Simulation summary

When HfSi3C4 (space group P3m1, #156) is calculated with DFT (PBEsol), the calculated smallest direct gap is 1.200 eV. When Sr2TiPbO6 (space group P4/mmm, #123) is calculated with MACE-MPA-0 (machine-learned potential), the lowest optical phonon at the zone centre (negative if imaginary) is -280.0 cm⁻¹. We ran PET-OMat-S (machine-learned potential) on CuCoAl2 (space group Fm-3m) and found that its formation energy is -0.37 eV/atom. When TiV (space group Pmmn) (on the lattice of TiTa) is calculated with DFT (PBEsol), the mean distance to the nearest neighbour is 2.740 Å and the mean distance from the V site to its 12 nearest neighbours is 2.918 Å. When Zn2BiNbN4 (space group Pm, #6) is calculated with DFT (PBEsol), the lattice constant a is 5.330 Å, the lattice constant b is 3.181 Å, the lattice constant c is 6.188 Å, the density is 7.736 g/cm³, the mean distance to the nearest neighbour is 2.003 Å and the β of the conventional cell is 91.21 °. When Si5CGe4 (space group I-4m2) (+1% biaxial strain in the (001) plane) is calculated with DFT (PBE), the volume is 19.4 Å³/atom. We ran DFT (PBEsol) on Pt2Mo-type VNi2 (space group Immm) (+1% uniaxial strain along [100]) and found that its calculated band gap is 0.00 eV. We ran PET-OMAD-S (machine-learned potential) on HfZr2CN2 (space group P3m1, #156) and found that its formation energy is -1.68 eV/atom. We ran DFT (PBEsol) on tantalum pentoxide (Ta2O5) (space group Cmmm, #65) (-1.5% uniaxial strain along [010]) and found that its volume is 13.7 Å³/atom. When unstrained Ta2O5 (Pmmm) is measured, the volume is 12.73 Å³/atom (diffraction). We ran DFT (PBEsol) on NiAs-type chromium antimonide (spins alternating (0001) planes) and found that its lattice constant a is 4.121 Å, its lattice constant c is 5.222 Å, its density is 7.515 g/cm³ and its mean distance to the nearest neighbour is 2.662 Å. As measured, CrSb (NiAs type, P63/mmc) has a = 4.118, c = 5.471 Å. As measured, CrSb (hexagonal, P63/mmc) has a density of 7.08 g/cm³. We ran GFN1-xTB (tight binding) on Ga2AlAs3 (space group Imm2, #44) (+3% biaxial strain in the (001) plane) and found that its lowest optical phonon at the zone centre (negative if imaginary) is 64.96 cm⁻¹. When KEuPd5Zn5 (space group Cmm2, #35) (on the lattice of KEuPd5Cu5) is calculated with revPBE+U, the largest spin moment on one atom is 6.899 μB. We ran DFT (PBEsol) on CsCl-type iron rhodium and found that its elastic Debye temperature is 414.6 K. We ran DFT (PBE) on AlB2-type magnesium diboride and found that its lowest optical phonon at the zone centre (negative if imaginary) is 335.0 cm⁻¹. When ordered Cd0.5Zn0.5SiO3 (space group R3, #146) is calculated with DFT (PBE) (remark: doubtful: it includes the strain energy of another functional's geometry), the formation energy is -2.04 eV/atom. When a sheet of cupric oxide (CuO) is calculated with DFT (PBE), the work function is 4.98 eV. When ordered GaAs0.8Sb0.2 (space group R3m, #160) (+2.4% uniaxial strain along [0001]) is calculated with r2SCAN meta-GGA, the energy relative to the unstrained cell is 5.034 meV/atom and the uniaxial stress, positive in tension is 2.943 GPa. When Al3P2Sb (space group Imm2, #44) is calculated with MS2, the calculated band gap is 1.07 eV. When Y2CaS4 (space group Fd-3m, #227) is calculated with DFT (PBE), the electron effective mass is 0.54 m_e. We ran DFT-LDA on CdSnSeTe (space group Ima2) (remark: doubtful: the gap is so narrow that the bands may be crossed or inverted) and found that its calculated band gap is 0.13 eV. We ran DFT (PBE) on CuAu-I Ga0.5Al0.5As (-1.5% biaxial strain in the (001) plane) and found that its strain normal to the (001) plane is 1.337 %. We ran DFT (PBEsol) on Ti2TaVO8 (space group Pmm2, #25) (+4.5% shear strain between [100] and [001]) and found that its density of states within about 0.4 eV of the Fermi level is 0.305 states/eV per atom, its spin polarisation near the Fermi level is 51.24 %, its largest spin moment on one atom is 1.300 μB, its energy relative to the unstrained cell is 4.575 meV/atom and its shear stress is 1.902 GPa. We ran MACE-MPA-0 (machine-learned potential) on ordered Ba0.5Sr0.5Ga2 (space group Pmmm, #47) and found that its lowest optical phonon at the zone centre (negative if imaginary) is 65.93 cm⁻¹. When ordered AlP0.75As0.25 (space group R3m, #160) is calculated with DFT (PBE), the lattice constant a is 3.932 Å, the lattice constant c is 38.53 Å, the density is 2.663 g/cm³, the mean distance to the nearest neighbour is 2.393 Å, the shortest distance from Al to its first shell of neighbours is 2.383 Å and the longest distance from Al to its first shell of neighbours is 2.474 Å. When GaBSb2 (space group P3m1, #156) is calculated with revPBE, the density of states within about 0.2 eV of the Fermi level is 0.068 states/eV per atom. We ran PBEsol0 on CdZn5Se6 (space group P3m1, #156) and found that its calculated smallest direct gap is 2.751 eV. In experiments on CdZn5Se6 (alloy, F-43m), the band gap is 2.43 eV (295 K, free-exciton photoluminescence). When Sr3HfMn2O9 (space group P4mm, #99) (-0.75% biaxial strain in the (001) plane) is calculated with r2SCAN meta-GGA, the volume is 11.9 Å³/atom. We ran MS2 on α-quartz silica (-3% biaxial strain in the (0001) plane) and found that its energy relative to the unstrained cell is 7.733 meV/atom and its mean in-plane stress, positive in tension is -2.877 GPa. We ran PET-OMat-S+D3(BJ) (machine-learned potential) on Mg3As2 (space group Pn-3m) (+2.4% biaxial strain in the (001) plane) and found that its lowest optical phonon at the zone centre (negative if imaginary) is -62.67 cm⁻¹. When Pb3SnTi2O9 (space group Cmmm, #65) (at 4.5 GPa) is calculated with r2SCAN meta-GGA, the longest distance from Sn to its first shell of neighbours is 2.041 Å and the change in volume is -2.362 %. When ordered W0.5Mo0.5Se2 (space group C2/m, #12) (-4.5% uniaxial strain along [010]) is calculated with optB88-vdW, the hole mass (harmonic mean over directions) is 0.989 m_e. When ordered Mg0.75Zn0.25O (space group Pm-3m, #221) is calculated with HSE03, the calculated band gap is 3.94 eV.